crystal, symmetry, system, functional, remark, formation energy [eV per atom], measured
CaGe2N2Sr, P4mm, superlattice with a 1 + 1 repeat, DFT (PBEsol), -, -0.69, -
cubic perovskite strontium germanate, -, -, DFT (r2SCAN), -, -2.44, -
Mg2PbSe2SnTe2, P3m1, superlattice with a 2 + 2 repeat, hybrid DFT (HSE06), -, -0.75, -
Fe2Ga, P-3m1, -, DFT (r2SCAN), -, -0.12, -
HfInN2, P4/mmm, superlattice with a 1 + 1 repeat, hybrid DFT (HSE06), doubtful: it includes the strain energy of another functional's geometry, -0.54, -
D019 Ni3Sn, -, -, DFT (r2SCAN), -, -0.14, formation enthalpy -93.8 kJ/mol
Co2NiPdSi4, P1, superlattice with a 1 + 1 repeat, PET-OMat-S (machine-learned potential), -, -0.45, -
HfRu2Cu, P4/mmm, -, DFT (PBEsol), -, -0.19, -
Al3SbTe2, I4/mmm, -, PET-OMAD-S (machine-learned potential), -, -0.17, -
BaO3Ta, Pm-3m, -, DFT (r2SCAN), -, -3.18, -
AlInRh2, R-3m, superlattice with a 2 + 2 repeat, DFT (PBEsol), -, -0.70, -
Fe2CoAl4, I4/mmm, -, DFT (r2SCAN), -, -0.21, -
CoMnN2, P-4m2, superlattice with a 4 + 4 repeat, DFT (r2SCAN), doubtful, -0.11, -
Co2ScTi4Y, P-1, superlattice with a 2 + 2 repeat, DFT (PBEsol), -, -0.16, -
AuKPRb, Ama2, -, PBEsol+D3(BJ), doubtful: it includes the strain energy of another functional's geometry, -0.44, -
CHf2Zr2, P4/mmm, superlattice with a 1 + 1 repeat, DFT (r2SCAN), -, -0.32, -
C15 Cr2Ti, -, -, optB88-vdW, -, -0.11, -
L10 IrTa, -, -, DFT (r2SCAN), -, -0.65, -
Sr4CuAuBi2, P4/mmm, 1 + 1 superlattice, hybrid DFT (HSE06), -, -0.74, -
PdAuNiSn2, P3m1, -, DFT (PBEsol), -, -0.29, -
AuNiPtZn, P4/mmm, superlattice with a 2 + 2 repeat, PET-OMat-S (machine-learned potential), -, -0.23, -
MgSb4Sn2Zn, P2221, superlattice with a 2 + 2 repeat, SevenNet-0 (machine-learned potential), -, -0.10, -
BiNi2Sb, Amm2, -, DFT (PBEsol), -, -0.07, -
CaGeRu2Si, I4mm, -, DFT (PBEsol), -, -0.62, -
Co2Hf4NiPd, Pmm2, superlattice with a 2 + 2 repeat, OFR2, doubtful: it includes the strain energy of another functional's geometry, -0.49, -
C2HfSi, Pmc21, -, DFT (PBEsol), -, -0.13, -
BiNb2O8Sb, Cm, superlattice with a 1 + 1 repeat, DFT (PBEsol), -, -2.19, -
Au2CuLa, Cmcm, -, WC, doubtful: it includes the strain energy of another functional's geometry, -0.47, -
RbCsKCu3P2, R3m, 1 + 1 superlattice, WC, doubtful: it includes the strain energy of another functional's geometry, -0.28, -
HfNbSi, Ima2, -, DFT (r2SCAN), -, -0.72, -
Ge2Nb2Ru3, R3m, -, vdW-DF2, doubtful: it includes the strain energy of another functional's geometry, -0.16, -
ZrSnS2Se2, Cm, -, vdW-DF2, doubtful: it includes the strain energy of another functional's geometry, -0.85, -